Simulation summary

Calculations on Fe3N2 (space group R-3c, rhombohedral) with DFT (r2SCAN) yield a single-crystal elastic constant C33 of 375.1 GPa, a single-crystal elastic constant C44 of 85.57 GPa, a Poisson's ratio (Voigt–Reuss–Hill average) of 0.424, a polycrystalline P-wave velocity of 7.124 km s⁻¹, a transverse wave speed cT in a polycrystalline solid of 2.581 km s⁻¹ and a Debye temperature from elastic constants of 427.8 K.

Calculations on ScAgO2 (space group P6_3/mmc, hexagonal) with hybrid DFT (HSE06) yield a single-crystal elastic constant C33 of 345.2 GPa, a single-crystal elastic constant C44 of 12.68 GPa and a Poisson's ratio (Voigt–Reuss–Hill average) of 0.359.

Calculations on HfMn2P2 (space group I4/mmm) with HSEsol yield a single-crystal elastic constant C33 of 409.6 GPa, a single-crystal elastic constant C44 of 137.1 GPa, a Poisson's ratio (Voigt–Reuss–Hill average) of 0.275, a polycrystalline P-wave velocity of 6.709 km s⁻¹, a transverse wave speed cT in a polycrystalline solid of 3.737 km s⁻¹ and a Debye temperature from elastic constants of 534.5 K.

Calculations on MgCdHg2S4 (space group R3m, rhombohedral) with DFT-PBEsol yield a single-crystal elastic constant C33 of 91.35 GPa, a single-crystal elastic constant C44 of 14.61 GPa, a Poisson's ratio (Voigt–Reuss–Hill average) of 0.372, a polycrystalline P-wave velocity of 3.818 km s⁻¹, a transverse wave speed cT in a polycrystalline solid of 1.724 km s⁻¹ and a Debye temperature from elastic constants of 199.0 K.

Calculations on VCoSi (space group R-3m, rhombohedral) with DFT-PBEsol yield a single-crystal elastic constant C33 of 297.8 GPa, a single-crystal elastic constant C44 of 110.6 GPa, a Poisson's ratio (Voigt–Reuss–Hill average) of 0.307, a polycrystalline P-wave velocity of 7.305 km s⁻¹, a transverse wave speed cT in a polycrystalline solid of 3.856 km s⁻¹ and a Debye temperature from elastic constants of 543.5 K.

With DFT (r2SCAN), we obtain for CuInTe2 (space group I-42d) a single-crystal elastic constant C33 of 66.87 GPa, a single-crystal elastic constant C44 of 29.89 GPa, a Poisson's ratio (Voigt–Reuss–Hill average) of 0.306, a polycrystalline P-wave velocity of 3.631 km s⁻¹, a transverse wave speed cT in a polycrystalline solid of 1.920 km s⁻¹ and a Debye temperature from elastic constants of 204.9 K. Experimentally, CuInTe2 (I-42d) has a Poisson's ratio of 0.313, a longitudinal speed of sound of 3.52 km/s (at room temperature, by ultrasonic pulse-echo, on a polycrystal), a transverse speed of sound of 1.85 km/s (at room temperature, by ultrasonic pulse-echo, on a polycrystal) and a Debye temperature of 195.1 K (low-temperature limit).

Calculations on Sc4IrCu3 (space group P4/mmm) with DFT-PBEsol yield a single-crystal elastic constant C33 of 153.4 GPa, a single-crystal elastic constant C44 of 57.92 GPa, a Poisson's ratio (Voigt–Reuss–Hill average) of 0.330, a polycrystalline P-wave velocity of 4.896 km s⁻¹, a transverse wave speed cT in a polycrystalline solid of 2.465 km s⁻¹ and a Debye temperature from elastic constants of 323.6 K.

With GAM, we obtain for LaOH (space group R-3m, rhombohedral) a single-crystal elastic constant C33 of 121.5 GPa, a single-crystal elastic constant C44 of 36.83 GPa, a Poisson's ratio (Voigt–Reuss–Hill average) of 0.278, a polycrystalline P-wave velocity of 5.023 km s⁻¹, a transverse wave speed cT in a polycrystalline solid of 2.787 km s⁻¹ and a Debye temperature from elastic constants of 365.6 K.

With DFT (r2SCAN), we obtain for TaW2 (space group P6_3/mmc, hexagonal) a single-crystal elastic constant C33 of 386.6 GPa, a single-crystal elastic constant C44 of 71.00 GPa, a Poisson's ratio (Voigt–Reuss–Hill average) of 0.351, a polycrystalline P-wave velocity of 4.691 km s⁻¹, a transverse wave speed cT in a polycrystalline solid of 2.248 km s⁻¹ and a Debye temperature from elastic constants of 290.9 K.

Calculations on Ruddlesden-Popper Ba2ZrO4 (space group I4/mmm, tetragonal) with DFT-PBEsol yield a single-crystal elastic constant C33 of 203.2 GPa, a single-crystal elastic constant C44 of 44.44 GPa, a Poisson's ratio (Voigt–Reuss–Hill average) of 0.287, a polycrystalline P-wave velocity of 5.657 km s⁻¹, a transverse wave speed cT in a polycrystalline solid of 3.093 km s⁻¹ and a Debye temperature from elastic constants of 402.8 K.

Calculations on Cu6Sn (space group R-3m) with hybrid DFT (HSE06) yield a single-crystal elastic constant C33 of 187.4 GPa, a single-crystal elastic constant C44 of 29.67 GPa, a Poisson's ratio (Voigt–Reuss–Hill average) of 0.386, a polycrystalline P-wave velocity of 4.160 km s⁻¹, a transverse wave speed cT in a polycrystalline solid of 1.795 km s⁻¹ and a Debye temperature from elastic constants of 253.8 K.

With DFT-PBEsol, we obtain for LiSr2AuO4 (space group P4/mmm, tetragonal) a single-crystal elastic constant C33 of 163.7 GPa, a single-crystal elastic constant C44 of 38.20 GPa, a Poisson's ratio (Voigt–Reuss–Hill average) of 0.279, a polycrystalline P-wave velocity of 4.936 km s⁻¹, a transverse wave speed cT in a polycrystalline solid of 2.733 km s⁻¹ and a Debye temperature from elastic constants of 379.2 K.

With DFT-PBEsol, we obtain for Pt3Pd2Cu (space group P-3m1, trigonal) a single-crystal elastic constant C33 of 347.9 GPa, a single-crystal elastic constant C44 of 46.43 GPa, a Poisson's ratio (Voigt–Reuss–Hill average) of 0.368, a polycrystalline P-wave velocity of 4.486 km s⁻¹, a transverse wave speed cT in a polycrystalline solid of 2.049 km s⁻¹ and a Debye temperature from elastic constants of 283.3 K.

With DFT (r2SCAN), we obtain for Sc3As2Te (space group P-3m1, trigonal) a single-crystal elastic constant C33 of 139.9 GPa, a single-crystal elastic constant C44 of 65.05 GPa, a Poisson's ratio (Voigt–Reuss–Hill average) of 0.225, a polycrystalline P-wave velocity of 5.512 km s⁻¹, a transverse wave speed cT in a polycrystalline solid of 3.284 km s⁻¹ and a Debye temperature from elastic constants of 385.2 K.

Calculations on MgY3Ga2 (space group P4/mmm) with DFT-PBEsol yield a single-crystal elastic constant C33 of 76.16 GPa, a single-crystal elastic constant C44 of 55.57 GPa, a Poisson's ratio (Voigt–Reuss–Hill average) of 0.266, a polycrystalline P-wave velocity of 4.540 km s⁻¹, a transverse wave speed cT in a polycrystalline solid of 2.564 km s⁻¹ and a Debye temperature from elastic constants of 297.2 K.

Calculations on Ba2Lu2O5 (space group P4/mmm, tetragonal) (at 20 GPa) with DFT (r2SCAN) yield a single-crystal elastic constant C33 of 177.1 GPa, a single-crystal elastic constant C44 of 41.01 GPa, a Poisson's ratio (Voigt–Reuss–Hill average) of 0.361, a polycrystalline P-wave velocity of 5.303 km s⁻¹, a transverse wave speed cT in a polycrystalline solid of 2.471 km s⁻¹ and a Debye temperature from elastic constants of 337.1 K.